With N12, we obtain for HfV4Se10 (space group P-3m1) (remark: doubtful: it includes the strain energy of another functional's geometry) a formation enthalpy of -0.71 eV atom⁻¹. Experiment gives PbO2 (P42/mnm) a highest zone-centre phonon of 653 cm⁻¹ (Raman). With MACE-MPA-0 (machine-learned potential), we obtain for β-PbO2 (space group P4_2/mnm) (remark: without LO-TO splitting) a highest-frequency Γ mode without LO–TO splitting of 600 1/cm. Calculations on B19 TiPd (space group Pmma) (-1.2% biaxial strain in the (100) plane) with r2SCAN meta-GGA yield a density of electronic states g(E) within roughly 0.2 eV on either side of the Fermi level of 1.047 states/eV per atom, a mean magnitude of the group velocity on the Fermi surface of 3.375 10⁵ m/s, an elastic strain energy of 3.056 meV/atom and an avg. in-plane stress (+ = tension) of -2.553 GPa. Calculations on BaNi2P2 (space group I4/mmm) (at p = 1.5 GPa) with optPBE-vdW yield a lowest optical-branch frequency at the BZ center (negative for an imaginary mode) of 97.70 1/cm. With r2SCAN meta-GGA, we obtain for GaAl5As6 (space group C222) (remark: without LO-TO splitting) a highest-frequency Γ mode without LO–TO splitting of 394 1/cm. With HSEsol, we obtain for NbMoS3Se (space group P3m1) (-1.5% [11-20] uniaxial strain) a density of electronic states g(E) within roughly 0.2 eV on either side of the Fermi level of 0.371 states/eV per atom. Calculations on Sn2STeSe2 (space group Cm) with DFT-LDA (remark: doubtful: it includes the strain energy of another functional's geometry) yield a formation enthalpy of -0.14 eV atom⁻¹. With DFT (PBEsol), we obtain for Zr3Sc3Ru2Pd4 (space group I4/mmm) (-0.8% biaxial strain in the (110) plane) a lowest optical-branch frequency at the BZ center (negative for an imaginary mode) of 72.17 1/cm. With HSE06 hybrid DFT, we obtain for Cu2CdSnTe4 (space group I-42m) (-1.6% [001] uniaxial strain) a calculated smallest direct gap of 0.729 eV, an elastic strain energy of 0.874 meV/atom and a uniaxial stress σ (positive in tension) of -0.562 GPa. With HSE06 hybrid DFT, we obtain for CsKSe (space group F-43m) (at the lattice parameters of CsKS) a mean NN distance of 3.399 angstrom and a mean distance between the selenium site and the 8 closest atoms of 3.399 angstrom. With r2SCAN meta-GGA, we obtain for Zr2Ta2SiGe (space group Imma) (+2% (001) biaxial strain) (remark: without LO-TO splitting) a highest-frequency Γ mode without LO–TO splitting of 340 1/cm. In the lab, unstrained LiO (P63/mmc) shows an optical gap of 3.0 eV (powder, 295 K, UV/Vis diffuse reflectance). Calculations on LiO (space group P4_2/mnm) (-0.8% [100] uniaxial strain) with HSE06 hybrid DFT yield a calculated smallest direct gap of 5.950 eV, an elastic strain energy of 0.024 meV/atom and a uniaxial stress σ (positive in tension) of -0.091 GPa. Calculations on Hf2Ti2CN (space group Pm) with r²SCAN+D3(BJ) yield a formation enthalpy of -1.08 eV atom⁻¹. Calculations on La2PdZnAs2O2 (space group P-4m2) (+1.6% (110) biaxial strain) with r2SCAN meta-GGA yield a lowest optical-branch frequency at the BZ center (negative for an imaginary mode) of 45.96 1/cm. With r2SCAN meta-GGA, we obtain for Pb3CdTe4 (space group Pmmm) a unit-cell edge length a of 4.528 angstrom, a b-axis lattice constant of 6.476 angstrom, a length of lattice vector c of 9.060 angstrom, a volumetric mass density of 7.779 g/cm³, a mean NN distance of 3.159 angstrom and a minimum first-shell coordination distance d_min of Cd of 3.088 angstrom. With r²SCAN+D3(BJ), we obtain for Y2O2IBr (space group C2/m) a mean bond length at the Br site for 3-fold coordination of 2.915 angstrom and a mean bond length at the I site for 3-fold coordination of 3.138 angstrom. Calculations on MgCd2HgTe4 (space group Pm) with PBE0 yield an average volume per atom of 34.9 Å³ per atom. With EAM (force field), we obtain for Ta10PdPt (space group C2/m) a θ_D from the mean sound velocity of 247.6 K. Calculations on YbNi2Si2 (space group I4/mmm) (+0.75% (100) biaxial strain) with HSE06 hybrid DFT yield a density of electronic states g(E) within roughly 0.2 eV on either side of the Fermi level of 0.485 states/eV per atom, an elastic strain energy of 0.946 meV/atom and an avg. in-plane stress (+ = tension) of 1.486 GPa. Calculations on RbHgP (space group P4/nmm) with r2SCAN meta-GGA yield an average volume per atom of 28.3 Å³ per atom. Calculations on BaGeO3 (space group R-3) (+1% (11-20) biaxial strain) with r²SCAN+D3(BJ) yield a calculated smallest direct gap of 4.281 eV. With PET-MAD-S 1.6 (machine-learned potential), we obtain for CsNS3 (space group R3m) a lowest optical-branch frequency at the BZ center (negative for an imaginary mode) of 58.41 1/cm. With r2SCAN meta-GGA, we obtain for CSi3 (space group P2/m) a mean distance between the carbon site and the 4 closest atoms of 1.836 angstrom. With WC, we obtain for Na2PbSe2 (space group P-3m1) a calculated band-gap energy of 1.30 eV.